According to GFN1-xTB (tight binding), Ga$_{2}$AlAs$_{3}$ (No. 8) has an isotropic shear modulus μ (Hill approximation) of 28.71 GPa and a Young's modulus E in the Hill approximation of 74.13 GPa.
According to GFN1-xTB (tight binding), Ga$_{3}$P$_{2}$As (No. 156) has an isotropic shear modulus μ (Hill approximation) of 35.35 GPa, a Young's modulus E in the Hill approximation of 89.78 GPa, a C11 of 117.8 GPa, a C12 of 42.69 GPa, a C13 of 34.86 GPa and a C33 of 124.4 GPa.
According to MACE-MPA-0 (machine-learned potential), YSc2GaN4 (I4/mmm) has an isotropic shear modulus μ (Hill approximation) of 112.5 GPa, a Young's modulus E in the Hill approximation of 278.1 GPa, a C11 of 307.5 GPa, a C12 of 88.65 GPa, a C13 of 112.0 GPa and a C33 of 351.4 GPa.
According to PET-OMat-S (machine-learned potential), AlNi$_{2}$Cu$_{2}$ (No. 166) has an isotropic shear modulus μ (Hill approximation) of 56.70 GPa, a Young's modulus E in the Hill approximation of 151.0 GPa, a C11 of 229.9 GPa, a C12 of 104.7 GPa, a C13 of 98.69 GPa and a C33 of 284.9 GPa.
At the MACE-MPA-0 (machine-learned potential) level, Ge$_{3}$S$_{2}$Se (No. 164) shows an isotropic shear modulus μ (Hill approximation) of 32.31 GPa, a Young's modulus E in the Hill approximation of 83.44 GPa, a C11 of 107.7 GPa, a C12 of 38.36 GPa, a C13 of 53.87 GPa and a C33 of 91.59 GPa.
According to SevenNet-l3i5 (machine-learned potential), ScGaO$_{3}$ (No. 155) has an isotropic shear modulus μ (Hill approximation) of 74.55 GPa, a Young's modulus E in the Hill approximation of 196.7 GPa, a C11 of 310.7 GPa, a C12 of 148.5 GPa, a C13 of 116.4 GPa and a C33 of 261.3 GPa.
At the SevenNet-0 (machine-learned potential) level, BaSrRu2O6 (Imm2) shows an isotropic shear modulus μ (Hill approximation) of 33.19 GPa and a Young's modulus E in the Hill approximation of 92.44 GPa.
According to vdW-DF, cubic lead hafnium oxide (No. 221) has an isotropic shear modulus μ (Hill approximation) of 84.48 GPa, a Young's modulus E in the Hill approximation of 214.3 GPa, a C11 of 286.0 GPa, a C12 of 88.03 GPa and a C44 of 75.99 GPa.
At the EAM (force field) level, Fe$_{2}$Pd$_{3}$Ag$_{3}$ (No. 99) shows an isotropic shear modulus μ (Hill approximation) of 49.02 GPa, a Young's modulus E in the Hill approximation of 132.0 GPa, a C11 of 184.5 GPa, a C12 of 126.0 GPa, a C13 of 123.4 GPa and a C33 of 177.4 GPa.
According to MACE-MPA-0 (machine-learned potential), Zr$_{3}$Ti$_{3}$WN$_{7}$ (No. 8) has an isotropic shear modulus μ (Hill approximation) of 99.10 GPa, a Young's modulus E in the Hill approximation of 261.5 GPa, a Poisson's ratio (Voigt–Reuss–Hill average) of 0.319, a longitudinal sound velocity v$_{l}$ (polycrystalline) of 7.000 km/s, an aggregate shear-wave velocity V$_{S}$ of 3.607 km/s and a Debye temperature (elastic) of 542.5 K.
According to GFN1-xTB (tight binding), Ga$_{3}$Al$_{3}$NP$_{5}$ (No. 25) has an isotropic shear modulus μ (Hill approximation) of 37.41 GPa and a Young's modulus E in the Hill approximation of 95.66 GPa.
At the MACE-MPA-0 (machine-learned potential) level, RuNiGeSi (Pm) shows an isotropic shear modulus μ (Hill approximation) of 82.10 GPa and a Young's modulus E in the Hill approximation of 210.4 GPa.
According to MACE-MPA-0 (machine-learned potential), Hf$_{4}$SnO$_{10}$ (No. 12) has an isotropic shear modulus μ (Hill approximation) of 107.6 GPa, a Young's modulus E in the Hill approximation of 281.9 GPa, a Poisson's ratio (Voigt–Reuss–Hill average) of 0.310, a longitudinal sound velocity v$_{l}$ (polycrystalline) of 6.239 km/s, an aggregate shear-wave velocity V$_{S}$ of 3.274 km/s and a Debye temperature (elastic) of 490.9 K.
According to MACE-MPA-0 (machine-learned potential), AlWCo$_{4}$ (No. 216) has an isotropic shear modulus μ (Hill approximation) of 83.77 GPa, a Young's modulus E in the Hill approximation of 222.5 GPa, a C11 of 300.5 GPa, a C12 of 172.9 GPa and a C44 of 100.5 GPa.
According to EAM (force field), PtPdNi$_{2}$ (No. 12) has an isotropic shear modulus μ (Hill approximation) of 57.07 GPa, a Young's modulus E in the Hill approximation of 156.2 GPa, a Poisson's ratio (Voigt–Reuss–Hill average) of 0.368, a longitudinal sound velocity v$_{l}$ (polycrystalline) of 4.493 km/s, an aggregate shear-wave velocity V$_{S}$ of 2.053 km/s and a Debye temperature (elastic) of 294.1 K.
At the SevenNet-0 (machine-learned potential) level, Zn4SnSiO8 (C2/m) shows an isotropic shear modulus μ (Hill approximation) of 55.88 GPa, a Young's modulus E in the Hill approximation of 149.8 GPa, a Poisson's ratio (Voigt–Reuss–Hill average) of 0.340, a longitudinal sound velocity v$_{l}$ (polycrystalline) of 6.364 km/s, an aggregate shear-wave velocity V$_{S}$ of 3.131 km/s and a Debye temperature (elastic) of 468.4 K.
At the DFT-r2SCAN level, Zn$_{5}$S$_{3}$Se$_{2}$ (No. 119) shows an isotropic shear modulus μ (Hill approximation) of 33.24 GPa, a Young's modulus E in the Hill approximation of 86.56 GPa, a C11 of 126.6 GPa, a C12 of 33.45 GPa and a C13 of 59.29 GPa.
At the MACE-MPA-0 (machine-learned potential) level, Ti$_{2}$CoNi$_{3}$Si$_{6}$ (No. 38) (remark: doubtful: it relaxed to a cell whose proportions differ from the given one's by over 8%) shows an isotropic shear modulus μ (Hill approximation) of 50.52 GPa, a Young's modulus E in the Hill approximation of 136.7 GPa, a Poisson's ratio (Voigt–Reuss–Hill average) of 0.353, a longitudinal sound velocity v$_{l}$ (polycrystalline) of 6.624 km/s, an aggregate shear-wave velocity V$_{S}$ of 3.159 km/s and a Debye temperature (elastic) of 442.7 K.
At the SevenNet-l3i5 (machine-learned potential) level, HfZr3N4 (P4/mmm) shows an isotropic shear modulus μ (Hill approximation) of 121.3 GPa, a Young's modulus E in the Hill approximation of 312.9 GPa, a C11 of 402.7 GPa, a C12 of 212.0 GPa, a C13 of 135.7 GPa and a C33 of 463.6 GPa.
According to EAM (force field), fcc gold has an isotropic shear modulus μ (Hill approximation) of 27.53 GPa, a Young's modulus E in the Hill approximation of 78.30 GPa, a C11 of 186.5 GPa, a C12 of 157.5 GPa and a C44 of 42.21 GPa. In the lab, Au (Fm-3m) shows a shear modulus of 28.5 GPa (polycrystal, hard-drawn), a Young's modulus of 81 GPa (fcc), a C11 of 192.44 GPa (single crystal, 296.5 K), a C12 of 157 GPa (fcc) and a C44 of 42.3 GPa.
At the CHGNet 0.3.0 (machine-learned potential) level, LiVO2 (P4/mmm) (remark: not the ground state) shows an isotropic shear modulus μ (Hill approximation) of 38.50 GPa, a Young's modulus E in the Hill approximation of 105.9 GPa, a C11 of 162.2 GPa, a C12 of 97.54 GPa, a C13 of 123.2 GPa and a C33 of 373.5 GPa.
According to DFT-r2SCAN, InGaPSb (No. 160) has an isotropic shear modulus μ (Hill approximation) of 34.38 GPa, a Young's modulus E in the Hill approximation of 86.67 GPa, a C11 of 112.9 GPa, a C12 of 37.73 GPa and a C13 of 29.00 GPa.
According to EAM (force field), Fe$_{3}$PtNi$_{4}$ (No. 123) has an isotropic shear modulus μ (Hill approximation) of 55.96 GPa, a Young's modulus E in the Hill approximation of 151.3 GPa, a C11 of 294.9 GPa, a C12 of 63.98 GPa, a C13 of 151.1 GPa and a C33 of 206.8 GPa.
At the SevenNet-l3i5 (machine-learned potential) level, PtGeNi$_{2}$Si$_{4}$ (No. 10) shows an isotropic shear modulus μ (Hill approximation) of 41.19 GPa, a Young's modulus E in the Hill approximation of 112.6 GPa, a Poisson's ratio (Voigt–Reuss–Hill average) of 0.367, a longitudinal sound velocity v$_{l}$ (polycrystalline) of 5.267 km/s, an aggregate shear-wave velocity V$_{S}$ of 2.416 km/s and a Debye temperature (elastic) of 331.4 K.